ordered Sc₀.₆In₀.₄N (R3̄m), P = 2 GPa by DFT-PBEsol => relative change in volume ΔV/V0 -0.976 %
TiMoC₂ (P4/mmm), keeping the TiZrC₂ lattice by DFT-r2SCAN => Debye temperature ΘD from the average sound velocity 699.1 K
Cu₂InAlO₅ (P6₃/mmc) by r²SCAN+D4 => volume per atom 11 A^3/atom
Ta₃Al₃C₅ (P6₃/mmc), P = 20 GPa by DFT-PBEsol => relative change in volume ΔV/V0 -6.829 %
Ga₂AlAs₃ (P4̄m2), P4̄m2-ordered, unlike-pair fraction 22% by GFN1-xTB (tight binding) => E_rel (reference: P4̄m2 ordering, 44% unlike pairs) 8.714 meV/atom
CeLaRu₄ (F4̄3m), P = 12 GPa by DFT-PBE (remark: doubtful) => mean density of states in a window of roughly ±0.2 eV centred on EF 0.896 states/eV per atom
RhCu (P6̄m2) by DFT-PBE => magnetic moment 0.1 Bohr magnetons per atom
ordered Hf₀.₅Zr₀.₂₅Ti₀.₂₅O₂ (Pm), uniaxial [010] strain of -1.6% by DFT-PBEsol => theoretical minimum direct energy gap 3.041 eV
BaSnO₂S (P4/mmm) by DFT-PBEsol => E_f -1.7 eV per atom
SnGe3 (R3m), -0.5% biaxial strain in the (0001) plane by vdW-DF-C09 => theoretical energy gap 0.0 eV
TiPtSi (F-43m) by DFT-r2SCAN => νH 0.311, longitudinal sound velocity vl (polycrystalline) 5.633 km s⁻¹, polycrystalline transverse sound velocity 2.949 km s⁻¹, Debye temperature ΘD from the average sound velocity 383.2 K
ZnTe (F-43m), -1.5% uniaxial strain along [110] by DFT-PBE (remark: without LO-TO splitting) => highest-frequency Γ mode without LO–TO splitting 171 cm⁻¹; vs experiment: unstrained ZnTe (zinc blende, F-43m): highest zone-centre phonon = 177 cm⁻¹ (single crystal, 300 K, off-resonance Raman)
ordered BaZr₀.₅Ti₀.₅O₃ (Fm3̄m) by PET-OMat-S (machine-learned potential) => frequency of the lowest Γ-point optical mode (negative values denote imaginary frequencies) 64.43 cm⁻¹
ordered Sn₀.₅Si₀.₅C (P6̄m2) by rev-vdW-DF2 => volumetric mass density 4.004 g/cm3, average distance from each atom to its closest neighbor 1.955 Å, lattice parameter along the a axis 3.386 Å, cell parameter along the c axis 7.136 Å, average of the 3 shortest interatomic distances from the Sn site 1.955 Å
HfVTi2O8 (P422) by DFT-PBE => magnetic moment 0.1 Bohr magnetons per atom
In₃ScAl₂N₆ (P31m) by PET-OMat-S (machine-learned potential) => E_f -0.7 eV per atom